Computed values

compound	space group	system	lab value	method	computed E_g [eV]
rock-salt LiCl	#225	+3.6% biaxial strain in the (001) plane, other dimensions held	unstrained LiCl (rock salt, Fm-3m): band gap 9.4 eV (mostly low-temperature values)	HSE06@PBE	7.4
B2 CsBr	-	at 4 GPa	CsBr (Pm-3m) at ambient pressure: band gap 7.3 eV	PBE0	6.3
silver indium telluride (AgInTe2)	#122	-	band gap 1.03 eV	PBE0@PBE	1.5
MoSi2-type TaNi2	-	+2% uniaxial strain along [110]	-	r²SCAN	0.0
rock-salt SrS	#225	+4.5% biaxial strain in the (111) plane	unstrained SrS (Fm-3m): band gap 4.1 eV (298 K)	GW (G0W0 from PBE)	3.9
Au-Ga compound AuGa	#198	on the lattice of PdGa	unstrained AuGa (Pnma): band gap 0 eV (a metal, no gap)	LDA	0.0
zircon LuVO4	-	-	band gap 3.8 eV (single crystal)	optB88-vdW	2.9
wurtzite ZnO	P63mc	at 6 GPa	ZnO (wurtzite, P63mc) at ambient pressure: band gap 3.2 eV	HSE06@PBE	2.7